Calculated properties

monoclinic SrAsBr (space group P21/m) (gap: HSE06, wavelength: 589, thickness: 500) was studied in r2SCAN+rVV10 with independent particles and HSE06's gap, at long wavelengths, where its static refractive index in the independent-particle approximation equals 2.63 and its long-wavelength birefringence in the independent-particle approximation equals 0.524.
trigonal calcium diiodide (space group P-3m1) was studied in r2SCAN+rVV10, where its cell volume per atom equals 40.2 Å3/atom.
Within r2SCAN, hexagonal intermetallic Hf3Ti3CoIn2 (space group P-62m) is found to have a cell volume per atom of 19.2 Å3/atom.
orthorhombic LiNi2CrO4 (lithium nickel chromium oxide) (space group Fmmm) was studied in r2SCAN+U, where its total magnetic moment per atom equals 0.00 μB per atom.
hexagonal ZnWN2 (zinc tungsten nitride) (space group P63/mmc) was studied in r2SCAN+rVV10, where its cell volume per atom equals 9.8 Å3/atom.
tetragonal intermetallic Ta5Ga3 (space group I4/mcm) was studied in a learned potential, quasi-harmonic to first order, on a structure that the potential relaxed and DFT didn't, where its axial thermal expansivity (1/c)(dc/dT) at room temperature from an ML potential equals 10.4 ppm/°C.
orthorhombic strontium tetraborate (space group Pmn21) was studied in r2SCAN, where its average electron effective mass equals 1.48 m0.
Within r2SCAN+rVV10, cubic Cs2MnCl6 (cesium manganese chloride) (space group Fm-3m) is found to have a ΔH_f of -1.86 eV atom⁻¹.
Within r2SCAN, BaSn3 (space group Pm-3m) is found to have a cell volume per atom of 30.6 Å3/atom. When BaSn3 (P63/mmc) is measured, the volume is 30.93 Å³/atom (120 K, diffraction).
Within r2SCAN+rVV10, tetragonal PbLa2S4 (lead lanthanum sulfide) (space group P-4) (remark: without LO-TO splitting) is found to have an ω_max(Γ) of 280 cm⁻¹.
rhombohedral PmErIn2Te4 (promethium erbium indium telluride) (space group R-3m) was studied in r2SCAN, where its ΔH_f equals -1.15 eV atom⁻¹.
Within r2SCAN+rVV10, monoclinic GaPSeS3 (space group P21/c) is found to have a ρ of 3.16 g/cm3 and a cohesive energy of 3.55 eV atom⁻¹.
tetragonal RbLi2AcF6 (rubidium lithium actinium fluoride) (space group P4/mmm) was studied in DD-RSH-CAM with spin-orbit coupling, where its computed electronic band gap equals 12.12 eV.
hardystonite (Ca2ZnSi2O7) was studied in r2SCAN, where its average electron effective mass equals 0.49 m0.
rhombohedral potassium metaphosphate (space group R3m) was studied in HSE06, where its computed minimum direct band gap equals 5.23 eV, its ρ equals 2.15 g/cm3 and its signed distance to the hull of all other phases (positive above) equals 296 meV atom⁻¹. Experimentally, KPO3 (phase not stated) has a density of 2.392 g/cm³.
LaRh2P2 (space group P4/nmm) was studied in r2SCAN, where its ΔH_f equals -1.23 eV atom⁻¹.
trigonal zinc phosphorus triselenide (space group P-31m) was studied in r2SCAN, averaged at 300 K, where its average effective mass of holes equals 0.56 m0.
hexagonal LaRePdH9 (lanthanum rhenium palladium hydride) (space group P-6m2) was studied in PBEsol, where its ΔH_f equals -0.25 eV atom⁻¹.
SiP2O7 (space group P21/c) was studied in r2SCAN, where its ΔH_f equals -2.44 eV atom⁻¹.
Within r2SCAN, hexagonal intermetallic Mg2CdZn3 (space group P63/mmc) is found to have a solar-weighted absorptance of a planar surface of 22 %, a plasmonic quality factor −ε_1/ε_2 at 300 nm of 2.84, a reflectivity at 300 nm of 82 %, a daylight transmittance at a film thickness of 10 nm of 11 % and an absolute reflectance anisotropy between polarizations at 300 nm of 2 points.
Within r2SCAN, LiPd2Si (space group Fm-3m) is found to have a cell volume per atom of 12.9 Å3/atom.
orthorhombic Lu2CoBe2B6 (lutetium cobalt beryllium boride) (space group Cmmm) was studied in r2SCAN (remark: the magnetic order is undecided), where its total magnetic moment per atom equals 0.05 μB per atom.
orthorhombic InAlSiS4 (space group I222) was studied in r2SCAN+rVV10, where its cell volume per atom equals 24.8 Å3/atom.
Within linear response in PBEsol, tetragonal Ca2CuH6 (calcium copper hydride) (space group I4/mmm) is found to have an EPC constant λ of 0.50.
Within PBEsol, at 300 K with vibrations, hexagonal BaZnGe (barium zinc germanide) (space group P63/mmc) is found to have a V(300 K) from PBEsol including phonons of 27.02 Å3/atom. In the lab, it shows a volume of 27.68 Å³/atom (diffraction).
HgCdGeSe4 (space group I-4) was studied in r2SCAN+rVV10, where its ρ equals 6.30 g/cm3 and its signed distance to the hull of all other phases (positive above) equals 0 meV atom⁻¹.
Within r2SCAN+rVV10, Be3AsP (space group I212121) is found to have a computed Kane energy parameter of the lowest vertical band-to-band transition of 0.04 eV.
Within r2SCAN, hexagonal Mg2BeP2 (magnesium beryllium phosphide) (space group P63/mmc) is found to have a ρ of 2.07 g/cm3 and a cohesive energy of 3.41 eV atom⁻¹.
KCuO (space group Pnma) was studied in DD-r2SCANH with spin-orbit coupling, where its E_g^dir − E_g (DD-r2SCANH) equals 0.00 eV.
Within linear response in PBEsol, orthorhombic intermetallic Nb2W (space group Cmme) is found to have an EPC constant λ of 0.82.
Within r2SCAN, Cs4NaGaO4 (space group I222) is found to have a ΔH_f of -1.56 eV atom⁻¹.
K4Sc2Si2O9 (space group C2) was studied in r2SCAN, where its ΔH_f equals -2.84 eV atom⁻¹.